K2Sr(O2)2 in P6_3/mmc, #194; DD-r2SCANH with spin-orbit coupling; theoretical band gap 5.5 eV
BaHB2O4(OH) in P1, #1; r2SCAN meta-GGA; theoretical band gap 5.8 eV
nickel, without spin polarization; r2SCAN+rVV10; theoretical band gap 0.0 eV; vs measured: Ni (Fm-3m): band gap 0 eV (a metal, no gap)
K3Mg4Se4Br3 in Cmc21; r2SCANh; theoretical band gap 3.5 eV
Ti2Fe3Si in P6_3/mmc, #194; r2SCAN meta-GGA; theoretical band gap 0.0 eV
weissbergite (TlSbS2) in P-1; r2SCAN meta-GGA; theoretical band gap 1.7 eV; vs measured: band gap 1.54 eV (300 K, indirect, electroabsorption)
CaTiN2 in P2_1/c, #14; DFT (PBE); theoretical band gap 1.9 eV
SrLuO(PO4) in C2/c; HSE06 hybrid DFT; theoretical band gap 5.2 eV
Tl2HgSnSe4 in C222, #21; HSE06 hybrid DFT; theoretical band gap 1.2 eV; vs measured: Tl2HgSnSe4 (I-42m): band gap 1.26 eV
ordered AgTe0.5S1.5 in Cc, #9; DFT (PBE); theoretical band gap 1.4 eV
Mn(PF6)F in Imma, #74; r2SCAN+U; theoretical band gap 5.0 eV
ThI3Cl in P4_1, #76; HSE06 hybrid DFT; theoretical band gap 2.9 eV
La2UC2 in P-3m1, #164; r2SCAN+rVV10; theoretical band gap 0.0 eV
TlAsTeO6 in P-31c, #163; HSE06 hybrid DFT; theoretical band gap 3.2 eV
manganous oxide in I-4m2, #119; HSE06 hybrid DFT; theoretical band gap 1.8 eV; vs measured: MnO (Fm-3m): band gap 3.6 eV
TlScMo2O8 in P-3m1; HSE06 hybrid DFT; theoretical band gap 4.8 eV
strontium metasilicate in Pbcm, #57; r2SCAN+rVV10; theoretical band gap 5.6 eV
Ba2Ir3In in R-3m; r2SCAN meta-GGA; theoretical band gap 0.0 eV
MgPtTe in F-43m, #216; HSE06 hybrid DFT; theoretical band gap 0.0 eV
CsPd2F5 in Imma; r2SCAN+rVV10; theoretical band gap 0.9 eV
K4CdZnS4 in I222, #23; DD-RSH-CAM with spin-orbit coupling; theoretical band gap 4.7 eV
GeIrSe3 in R-3; HSE06 hybrid DFT; theoretical band gap 1.2 eV
Rb3LiBe2F8 in P-3m1, #164; an optimally tuned hybrid with spin-orbit coupling; theoretical band gap 12.9 eV
AgPb2Au3S4 in P-1, #2; HSE06 hybrid DFT; theoretical band gap 1.7 eV
LiCu5Si2 in P4/mmm; DFT (PBEsol); theoretical band gap 0.0 eV
Pr2Ta2O7Cl2 in C2/m, #12; HSE06 hybrid DFT (remark: 4f levels left out); theoretical band gap 4.8 eV
LiIn2 in F-43m; r2SCAN meta-GGA; theoretical band gap 0.0 eV
Ti4NiAl8 in Cmmm; r2SCAN meta-GGA; theoretical band gap 0.0 eV
TlHgF3 in P6_3mc, #186; HSE06 hybrid DFT; theoretical band gap 3.5 eV
LiMgAlH6 in P2, #3; r2SCAN meta-GGA; theoretical band gap 4.2 eV
KBiS2 in Fd-3m; HSE06 hybrid DFT; theoretical band gap 2.3 eV; vs measured: KBiS2 (R-3m): band gap 1.55 eV (powder, diffuse reflectance)
La2FeSb4 in P-4m2, #115; r2SCAN meta-GGA; theoretical band gap 0.0 eV